Calculations on B31 nickel monosilicide with OFR2 yield a volume of 11.9 Å³ per atom. Experiment gives it a volume of 12.10 Å³/atom (diffraction). Calculations on alpha-cadmium phosphide with vdW-DF3-opt2 yield a volume of 23.8 Å³ per atom. Experiment gives Cd3P2 (Pn-3m) a volume of 22.25 Å³/atom (diffraction). Calculations on half-Heusler LuPtBi [F-43m] with optB86b-vdW yield a volume of 24.2 Å³ per atom. With MS2, we obtain for cubic Cs2TlAgBr6 [Fm-3m] a volume of 34.4 Å³ per atom. With revPBE+D3, we obtain for triclinic CsCuS6 [P-1] a volume of 24.4 Å³ per atom. When it is measured, the volume is 25.24 Å³/atom (diffraction). With hybrid DFT (HSE06), we obtain for orthorhombic Ag8SnSe6 [Pmn2_1] (remark: it relaxed far from the starting structure) a volume of 23.7 Å³ per atom. Experiment gives Ag8SnSe6 (Pmn21) a volume of 22.80 Å³/atom (diffraction). With HSE06+D3, we obtain for γ-titanium aluminide a volume of 15.4 Å³ per atom. Calculations on tetragonal BaMn2Sb2 [I4/mmm] with BEEF-vdW yield a volume of 28.3 Å³ per atom. With B3LYP, we obtain for CdCl2-type nickel chloride [R-3m] (remark: it relaxed far from the starting structure) a volume of 31.1 Å³ per atom. In the lab, it shows a volume of 20.31 Å³/atom (diffraction). With LAK, we obtain for orthorhombic yttrium tritelluride (YTe3) [Cmcm] a volume of 32.4 Å³ per atom. With AM05, we obtain for orthorhombic ytterbium(II) chloride (YbCl2) [Pbca] a volume of 24.8 Å³ per atom. Experimentally, YbCl2 (Pbca) has a volume of 25.61 Å³/atom (diffraction). With DFT (r2SCAN), we obtain for hcp yttrium [P6_3/mmc] a volume of 33.7 Å³ per atom. Experimentally, Y (P63/mmc) has a volume of 33.79 Å³/atom (diffraction). With BEEF-vdW, we obtain for rock-salt calcium sulfide [Fm-3m] a volume of 23.6 Å³ per atom. Experimentally, it has a volume of 23.03 Å³/atom (diffraction). Calculations on tetragonal strontium peroxide (SrO2) [I4/mmm] with PET-MAD (a learned potential that was trained on r²SCAN), at its own relaxed structure and not DFT's yield a volume of 14.0 Å³ per atom. As measured, it has a volume of 13.76 Å³/atom (diffraction). With DFT (r2SCAN), we obtain for tetragonal Cr5B3 [I4/mcm] a volume of 9.0 Å³ per atom. As measured, Cr5B3 (I4/mcm) has a volume of 9.91 Å³/atom (diffraction). With SCAN, we obtain for AuCu3-type YPt3 a volume of 16.8 Å³ per atom. As measured, it has a volume of 16.84 Å³/atom (diffraction). Calculations on cubic Pd2ZrGa [Fm-3m] with r²SCAN-L yield a volume of 16.7 Å³ per atom. Calculations on cubic LiCu3TiS4 [P-43m] with PBE0 yield a volume of 18.7 Å³ per atom. Calculations on cubic ytterbium hexaboride (YbB6) [Pm-3m] with vdW-DF-cx yield a volume of 9.9 Å³ per atom. With PBE0, we obtain for Fe7C3 [Pnma] (remark: it relaxed far from the starting structure) a volume of 9.9 Å³ per atom. Experiment gives Fe7C3 (Pnma) a volume of 9.31 Å³/atom (diffraction). Calculations on beta-FeB [Pnma] with hybrid DFT (HSE06) yield a volume of 8.8 Å³ per atom. Measurements on it find a volume of 8.23 Å³/atom (300 K, diffraction). With PBE0, we obtain for hexagonal Pt2B [P6_3/mmc] a volume of 12.7 Å³ per atom. With BLYP, we obtain for rutile chromium dioxide a volume of 9.9 Å³ per atom. Experimentally, CrO2 (P42/mnm) has a volume of 9.50 Å³/atom (diffraction). Calculations on 2H-molybdenum diselenide [P6_3/mmc] with r²SCAN+D4 yield a volume of 21.1 Å³ per atom. Calculations on SnP2S6 [R3] with RPBE yield a volume of 31.4 Å³ per atom. With AM05, we obtain for monoclinic lanthanum oxysulfate (La2O2(SO4)) [C2/c] a volume of 13.6 Å³ per atom. With rVV10, we obtain for spinel cadmium chromium sulfide [Fd-3m] a volume of 19.8 Å³ per atom. In experiments on CdCr2S4 (Fd-3m), the volume is 19.05 Å³/atom (diffraction). Calculations on orthorhombic Cs2CdGe3Se8 [P2_12_12_1] with DFT-PBE yield a volume of 35.4 Å³ per atom. In experiments on it, the volume is 31.10 Å³/atom (293 K, diffraction). Calculations on cubic Ru2VSi [Fm-3m] with HSE06+D3 yield a volume of 12.3 Å³ per atom. With OFR2, we obtain for 2H-aluminum nitride a volume of 10.5 Å³ per atom. When AlN (P63mc) is measured, the volume is 10.43 Å³/atom (diffraction). With optB88-vdW, we obtain for rhombohedral samarium a volume of 32.8 Å³ per atom. Experimentally, Sm (R-3m) has a volume of 33.12 Å³/atom (diffraction). Calculations on alpha-silver gallium oxide with HSE06+D3 yield a volume of 11.7 Å³ per atom. In the lab, AgGaO2 (Pna21) shows a volume of 13.59 Å³/atom (293 K, diffraction).